DFT results

1. ZnCdTe$_{2}$(11-20) surface (#156), film 4.4 angstroms in thickness: DFT-PBE ionization energy 5.63 eV
2. AlGa$_{2}$InO$_{6}$ (#146), Cd substitutional on In, site fraction 1/4: PBE+D3(BJ) net spin moment of the cell 1 μB, largest spin moment on one atom 0.133 μB
3. InGa5Se6 (Cm): HSE06@PBE calculated smallest direct gap 1.527 eV
4. BiSb3Se4Te2, I substituting for Se (site 4 of 4) in a sheet, 1 in 8: DFT-PBEsol lattice constant a 4.217 Å, lattice constant b 7.206 Å, height between the outermost atoms 7.465 Å, mean distance from the doped site to its 3 nearest neighbours 3.193 Å, change in area per atom 4.209 %
5. fcc nickel: DFT (LDA) density of states within about 0.4 eV of the Fermi level 1.643 states/eV per atom, spin polarisation near the Fermi level -62.80 %, largest spin moment on one atom 0.637 μB; vs observed: ordered moment = 0.6 μB (for Ni, reduced to saturation at 0 K)
6. ZnMnBr$_{4}$ (#10), atomically thin sheet, 1-layer slab: LDA (VWN) net moment 0.83 μB/atom
7. ZrSrBaGeO$_{6}$ (#216), neutral vacancy on the Sr sublattice, 40-site supercell, all Δμ = 0 relative to the elemental phases: DFT-r2SCAN defect formation energy 9.36 eV
8. AlIn$_{3}$O$_{6}$ (#146), neutral vacancy on the In sublattice (site 3 of 3), 40-atom simulation cell: DFT-r2SCAN net spin moment of the cell 3 μB, largest spin moment on one atom 0.465 μB
9. SnZrSe$_{4}$ (#12), atomically thin sheet, 2-layer: DFT (LDA) work function 6.03 eV
10. rhombohedral germanium selenide (#160): DFT (LDA) calculated smallest direct gap 0.429 eV; vs observed: GeSe (orthorhombic layered, Pnma): smallest direct gap = 1.21 eV (300 K, photoreflectance)
11. AlTi$_{5}$I$_{2}$ (#139), atomically thin sheet, 1-layer slab: optB88-vdW (remark: doubtful: it includes the strain energy of another functional's geometry) energy of formation -0.43 eV/atom
12. AlSb (F-43m): RPBE+D3 longitudinal speed of sound in a polycrystal 4.718 km/s, transverse speed of sound in a polycrystal 2.681 km/s, elastic Debye temperature 286.6 K; vs observed: longitudinal speed of sound = 4.91 km/s, transverse speed of sound = 2.84 km/s, Debye temperature = 292 K (zincblende, 300 K)
13. Ga$_{2}$MgGeN$_{4}$ (#82), neutral vacancy on the Mg sublattice, 40-atom simulation cell: DFT-PBEsol net spin moment of the cell 2 μB, largest spin moment on one atom 0.281 μB
14. LaSbO4 (Pbcn), (010) surface, 6.5 Å film: DFT-PBE electron affinity 2.62 eV
15. KRbH$_{2}$ (#166), Ba substitutional on K, site fraction 1/7: HSEsol calculated widest gap near the Fermi level 3.207 eV, calculated gap between filled and empty levels 0.143 eV, largest spin moment on one atom 0.094 μB
16. CoCu3 (Pm-3m): AM05 (remark: doubtful: it includes the strain energy of another functional's geometry) energy of mixing from Co and Cu in the Fm-3m structure 191.8 meV/atom
17. In$_{4}$K (#139): DFT-PBE volume 31.6 Å³/atom
18. SnGe2SiO8 (C2): DFT-PBEsol hole mass (harmonic mean over directions) 3.209 m_e
19. Ag$_{3}$Cl$_{2}$Br (#71): HSE06@PBE calculated smallest direct gap 2.650 eV
20. GaInSe$_{2}$ (#186), atomically thin sheet, 3-layer: DFT (LDA) calculated smallest direct gap 0.832 eV
21. HfZrTiN3 (Imm2): BLYP density of states within about 0.4 eV of the Fermi level 0.409 states/eV per atom
22. Sn$_{4}$CuAu$_{3}$ (#12): PW91 volume 23.0 Å³/atom
23. In$_{2}$Sb$_{2}$SeTe$_{5}$ (#8): PET-OMat-S (machine-learned potential) bulk modulus 12 GPa
24. 2H-germanium(10-11) surface, H-passivated thin film, t = 17.1 Å: MS2 electron affinity 3.89 eV